When the Ga_Mg defect in wurtzite magnesium telluride (5.56% Ga) is calculated with DFT (PBEsol), the a-axis length is 4.566 angstrom, the length of lattice vector c is 7.407 angstrom, the average distance from the dopant site to its 4 nearest neighbors is 2.793 angstrom and the relative change in volume per atom is 0.074 %.
When In3GaTe4 [I-42m] is calculated with DFT (PBEsol), the a-axis length is 8.292 angstrom, the length of lattice vector c is 6.879 angstrom, the volumetric mass density is 6.492 g/cm³, the avg. NN distance rNN is 2.879 angstrom and the mean interatomic distance between indium and its 4 nearest neighbouring atoms is 3.229 angstrom.
When the Mo_Nb defect (site 2 of 3) in TaNb₃C₃ [R3m, rhombohedral] (under +1.5% of biaxial strain in the (0001) plane (on the ordered crystal's own axes), 1 in 12) is calculated with DFT (PBE), the a-axis length is 3.187 angstrom, the length of lattice vector c is 30.28 angstrom, the average distance from the dopant site to its 3 nearest neighbors is 2.149 angstrom and the relative change in volume per atom is -0.552 %.
We ran DFT (r2SCAN) on the B_C defect (site 2 of 6) in NbW₂Mo₃C₆ [P3m1, trigonal] (16.7% B) and found that its a-axis length is 2.926 angstrom, its length of lattice vector c is 17.47 angstrom, its average distance from the dopant site to its 6 nearest neighbors is 2.361 angstrom and its relative change in volume per atom is 1.887 %.
Measurements on SrRu2As2 (I4/mmm) find a = 4.171, c = 11.184 Å (ThCr2Si2-type tetragonal, powder XRD). When SrRu₂As₂ [I4/mmm, tetragonal] is calculated with DFT (PBEsol), the a-axis length is 4.165 angstrom, the length of lattice vector c is 10.98 angstrom, the volumetric mass density is 7.667 g/cm³, the avg. NN distance rNN is 2.592 angstrom and the min. internuclear distance is 2.410 angstrom.
Experimentally, Ti2InC (P63/mmc) has a = 3.13, c = 14.06 Å (MAX phase). We ran DFT (PBEsol) on Ti₂InC [P6₃/mmc, hexagonal] and found that its a-axis length is 3.107 angstrom and its length of lattice vector c is 14.03 angstrom.
We ran DFT (PBEsol) on the Hf_Ta defect in Ba₂LaTaO₆ [R-3, rhombohedral] (1 in 4) and found that its a-axis length is 6.133 angstrom, its length of lattice vector c is 14.69 angstrom, its average distance from the dopant site to its 6 nearest neighbors is 2.073 angstrom and its relative change in volume per atom is 0.614 %.
When Y substituting for Zr (site 1 of 2) in HfZr3O8 [P-4m2] (16.7% Y) is calculated with DFT (PBE), the a-axis length is 3.643 angstrom, the length of lattice vector c is 10.60 angstrom, the average distance from the dopant site to its 4 nearest neighbors is 2.266 angstrom and the relative change in volume per atom is 2.246 %.